Calculated properties

Ti₄NiAg (P4/mmm), -2% biaxial strain in the (110) plane
functional: r²SCAN+rVV10
atomic volume: 15.4 Å³/atom

Sb₂SeO₆ (Ccce)
functional: HSE12s
calculated band gap: 2.60 eV

EuAgSeF (P4/nmm)
functional: PBEsol+SOC
remark: doubtful: the average over energy may be far from the value at the Fermi level itself, and can even change the other way
DOS near E_F (about ±0.2 eV): 1.323 states/eV per atom

lutetium nickelate (Pnma), +6.75% shear strain between [010] and [100]
functional: HSE12
highest spin moment of any atom: 1.271 Bohr magnetons
measured: LuNiO3 (Pnma): ordered moment 1.4 μB (for Ni, the larger of two Ni sites' moments, at 2 K, by neutron diffraction, on a powder)

ordered ZnTe₀.₄S₀.₂Se₀.₄ (P1), P1 order with 61% unlike pairs
functional: Stillinger-Weber (force field)
atomic volume: 24.5 Å³/atom

Pt₆CoSi₇ (P4/mmm)
functional: PBEsol
mass per unit volume: 12.43 g/cm^3
mean nearest-neighbour distance: 2.583 Å
a-axis length: 2.953 Å
c: 21.85 Å
average first-shell bond length around the Pt site: 2.707 Å

ordered Al₂SSe₁.₅Te₀.₅ (Pm)
functional: r²SCAN+D3(BJ)
median photon energy of the optical transitions: 5.723 eV

KNiCl3 (Pm-3m)
functional: SevenNet-l3i5 (machine-learned potential)
remark: not the ground state
longitudinal wave speed c_L in a polycrystal: 4.842 km s⁻¹
polycrystalline transverse sound velocity: 2.799 km s⁻¹
Debye temperature from elastic constants: 323.2 K

Ti4RuCu3 (Pmm2)
functional: r²SCAN
DOS near E_F (about ±0.2 eV): 0.779 states/eV per atom

C₅H₁₃Cl₃N₂Zn (P2₁)
functional: rVV10
atomic volume: 10.7 Å³/atom
measured: volume 11.21 Å³/atom (293 K, diffraction)

double perovskite Ba₂YSbO₆ (Fm-3m), +2.25% shear strain between [110] and [001]
functional: PBEsol
average electron effective mass: 0.41 m0

BaNiO2 (Cmcm), +1.6% biaxial strain in the (100) plane
functional: AK13
calculated band gap: 1.03 eV

Cd₃PbSe₄ (Pm-3m), on the lattice of Cd3PbS4
functional: r²SCAN
Poisson's ratio from the Hill-averaged bulk and shear moduli: 0.342
longitudinal wave speed c_L in a polycrystal: 4.364 km s⁻¹
polycrystalline transverse sound velocity: 2.140 km s⁻¹
Debye temperature from elastic constants: 255.7 K

Ir2SnB2 (I4/mmm)
functional: PBEsol
atomic volume: 12.7 Å³/atom

ordered Hf₁.₅Ti₀.₅CS (P-3m1), P-3m1 order with 5% unlike pairs
functional: TASK
DOS near E_F (about ±0.4 eV): 0.210 states/eV per atom

zinc-blende beryllium sulfide, +0.75% biaxial strain in the (111) plane
functional: r²SCAN
average electron effective mass: 0.37 m0

W2GaC (P63/mmc), on the lattice of Cr2GaC
functional: MS1
DOS near E_F (about ±0.2 eV): 0.444 states/eV per atom

C₂₃H₁₁F₅O₂S₂ (P-1), at 2 GPa
functional: HSE06+D3(BJ)
remark: doubtful: the cell isn't fully relaxed; without LO-TO splitting
ω_max(Γ): 3315 cm-1

Ta2WB6 (R-3m), -1% uniaxial strain along [11-20]
functional: PET-OMat-S (machine-learned potential)
energy difference ΔE with respect to the unstrained lattice: 1.300 meV atom⁻¹
uniaxial stress (tension positive): -4.468 GPa

Cr₂CoGe (F-43m)
functional: PBEsol
remark: doubtful
atomic volume: 11.6 Å³/atom

V₂Al (Fmmm)
functional: r²SCAN
formation energy: -0.19 eV per atom

CaIn₂SiO₆ (Cc), -3.6% biaxial strain in the (001) plane
functional: PBEsol
calculated band gap: 2.31 eV

Ir₄NiCu (P3m1)
functional: PET-OMat-S (machine-learned potential)
Hill-averaged shear modulus G_H: 108.8 GPa
Young's modulus (Voigt–Reuss–Hill average): 286.6 GPa
elastic stiffness c11: 468.7 GPa
elastic stiffness c12: 179.1 GPa
elastic stiffness c13: 165.5 GPa
elastic stiffness c33: 409.4 GPa

RuPdAs (F-43m)
functional: MS1
DOS near E_F (about ±0.2 eV): 0.401 states/eV per atom
avg. Fermi velocity v_F: 7.208 10⁵ m/s

Co₃GeSi (Cmcm), -2.4% biaxial strain in the (001) plane
functional: PET-OMat-S (machine-learned potential)
energy difference ΔE with respect to the unstrained lattice: 13.26 meV atom⁻¹
average in-plane stress (tensile positive): -7.565 GPa

Ba₂Al₂P₂O (I4/mmm), on the lattice of Ba2Sc2P2O
functional: HSE06
calculated band gap: 0.00 eV

xenon (Fm-3m)
functional: r²SCAN+D4
atomic volume: 62.3 Å³/atom

SrAu5 (P6/mmm)
functional: LDA
remark: doubtful
DOS near E_F (about ±0.2 eV): 0.395 states/eV per atom

BaAgGa₃ (I4mm)
functional: PBEsol
DOS near E_F (about ±0.2 eV): 0.421 states/eV per atom

monoclinic arsenic telluride, +1.5% shear strain between [001] and [010]
functional: r²SCAN+D3(BJ)
energy difference ΔE with respect to the unstrained lattice: 0.729 meV atom⁻¹
shear stress σ_s: 0.537 GPa

Mo₃P₂ (P4/mbm)
functional: SOGGA11
optical reflectance for 589 nm light: 65.70 %
optical constant n at 589 nm: 2.792
absorption index k at 589 nm: 4.264
optical constant n at 193 nm: 2.129
absorption index k at 193 nm: 2.510

CaAgZnSi₂ (F222), I-4m2 order
functional: r²SCAN
DOS near E_F (about ±0.4 eV): 0.191 states/eV per atom